Simulation summary

With PET-OMAD-S (machine-learned potential), we obtain for ZnRu2Si [P4/mmm] a bulk elastic modulus of 212 GPa.

Calculations on the (010) facet of sinoite (Si2N2O) (5.5 Å film) with GGA-PBE yield an electron affinity χ of 3.71 eV.

Calculations on a neutral vacancy on the Ti sublattice in Ti2CN [R-3m] (28-atom cell) with DFT-LDA yield an average DOS within approximately ±0.4 eV of the Fermi level of 0.224 states/eV per atom.

With rSCAN, we obtain for neutral Bi on the Tl site in Bi2Tl [P6/mmm] (36-atom cell, Bi-rich) (remark: doubtful: it includes the strain energy of another functional's geometry) a formation energy of 0.83 eV.

Calculations on Zr2PtNiSn2 [R3m] with GGA-PBE yield a CBM effective mass of 0.85 m_0.

Calculations on Li2AgAuO2 [Fmmm] with GGA-PBE yield a calculated widest DOS gap near the Fermi level EF of 1.414 eV and a calculated gap between the highest occupied and lowest unoccupied levels of 1.414 eV.

With revTPSS, we obtain for a sheet of As2Se2S a hole effective mass mh* harmonically averaged over directions of 0.390 m_0.

With GGA-PBEsol, we obtain for CsRbGe2Cl6 [Pm] a volume per atom of 31.2 Å3/atom.

Calculations on the (110) facet of zircon (ZrSiO4) (9.4 Å film) with PBE0@PBE yield a calculated band gap of 7.07 eV. Measurements on bulk ZrSiO4 (I41/amd) find a band gap of 7.1 eV (estimate from synchrotron-excited luminescence spectra).

With GGA-PBE, we obtain for the V2Cl(001) surface [C222] (23.0 Å film) a mean nearest-neighbour distance of 2.400 angstrom, a slab thickness between the outermost nuclei of 21.05 angstrom and a shortest nearest-neighbor distance of 2.374 angstrom.

With DFT-LDA, we obtain for a 2D sheet of 1T-PtS2 (4 layers) an electron affinity χ of 5.23 eV.

Calculations on Al3Ga2InAs6 [Pm] with GGA-PBEsol yield a unit-cell parameter a of 7.046 angstrom, a b lattice parameter of 4.065 angstrom and a c of 9.959 angstrom.